* As4 Co2 Mo1 V1 (P-6m2): DFT (LDA) V/N 14.1 Å³/atom
* silica (SiO2) (C2/c), +0.8% uniaxial strain along [001]: non-SCC DFTB (tight binding) V/N 14.0 Å³/atom; vs measured: unstrained SiO2 (C2/c): volume 17.22 Å³/atom (diffraction)
* N2 Na1 Ta1 (R-3m), +1.5% biaxial strain in the (0001) plane: DFT (LDA) V/N 11.7 Å³/atom
* Ge2 Si1 (C2/m), +1% biaxial strain in the (001) plane: SCAN E(ε) − E(0) 2.245 meV atom⁻¹, mean biaxial stress (tension positive) 1.694 GPa
* Ge1 O2 V2, nanosheet: WC electronic density of states near the Fermi level (within about 0.2 eV) 0.850 states/eV per atom, spin polarisation in the vicinity of the Fermi level 53.51 %, max. atomic spin moment m_s 0.638 μ_B
* Si4 Ti1 W1 (Amm2): DFT-PBEsol V/N 13.8 Å³/atom
* monoclinic Cr3Se4 (C2/m), -1% uniaxial strain along [010]: MACE-MPA-0 (machine-learned potential) E(ε) − E(0) 0.577 meV atom⁻¹, stress along the uniaxial loading direction (positive for tension) -0.921 GPa
* In1 K1 La1 O6 Ta1 (P4mm): DFT-PBEsol density 6.959 g/cm^3, mean nearest-neighbour distance 2.142 angstrom, unit-cell edge length a 4.021 angstrom, c-axis lattice parameter 8.410 angstrom, ⟨d_NN⟩ (In site, 6-fold coordination) 2.147 angstrom
* Li1 Te2 Ti1 (P-3m1): revTPSS theoretical band gap 0.00 eV
* sulvanite-type copper tantalum sulfide: DFT-PBEsol V/N 20.1 Å³/atom
* Pb2 S1 Se1, nanosheet: DFT-PBEsol (remark: without LO-TO splitting) highest phonon wavenumber at q = 0 (without LO–TO splitting) 244 cm^-1
* SnGeO4 (P-3m1): rVV10 enthalpy of formation -1.48 eV per atom
* B1 Ge1 In1 (P63/mmc): PET-OMAD-S (machine-learned potential) G_H 20.46 GPa, Young's modulus E in the Hill approximation 55.44 GPa, elastic stiffness c11 189.0 GPa, elastic stiffness c12 82.67 GPa, elastic stiffness c13 14.70 GPa, elastic stiffness c33 69.68 GPa
* PbSnF4 (C2221), -1% biaxial strain in the (010) plane: DFT-PBEsol V/N 17.2 Å³/atom
* CsCl-type CuZr, +1% uniaxial strain along [110]: DFT-r2SCAN electronic density of states near the Fermi level (within about 0.2 eV) 1.362 states/eV per atom, avg. Fermi velocity v_F 2.932 10⁵ m/s
* Hf2 Nb1 O8 Zr1 (Pmm2): SevenNet-0 (machine-learned potential) V/N 11.3 Å³/atom
* Mn1 Os1 W1 Zr1 (I-4m2): PET-OMat-S (machine-learned potential) compression modulus 213 GPa
* MgZnO2 (Pmn21), +1.6% biaxial strain in the (001) plane, other dimensions held: PET-MAD-S 1.6 (machine-learned potential) E(ε) − E(0) 5.698 meV atom⁻¹, mean biaxial stress (tension positive) 4.678 GPa
* ZrSi2O6 (C222): rigid-ion Morse (force field) V/N 17.7 Å³/atom
* O5 S5 Ta4 (P-1): DFT-r2SCAN electronic density of states near the Fermi level (within about 0.4 eV) 0.161 states/eV per atom
* hexagonal close-packed lithium, +5.4% shear strain between [11-20] and [1-100]: DFT-PBEsol electronic density of states near the Fermi level (within about 0.2 eV) 0.486 states/eV per atom, avg. Fermi velocity v_F 7.643 10⁵ m/s
* Ge2 Sc2 Te5 (Cm): DFT-PBE (remark: doubtful) average electron effective mass 0.82 m_0
* La1 Li1 O1 S1 (P4/nmm): DFT-PBE density 4.527 g/cm^3, mean nearest-neighbour distance 2.414 angstrom, unit-cell edge length a 4.024 angstrom, c-axis lattice parameter 8.785 angstrom, ⟨d_NN⟩ (Li site, 8-fold coordination) 2.652 angstrom
* rubidium aluminate (RbAlO2) (Fd-3m): LAK compression modulus 103 GPa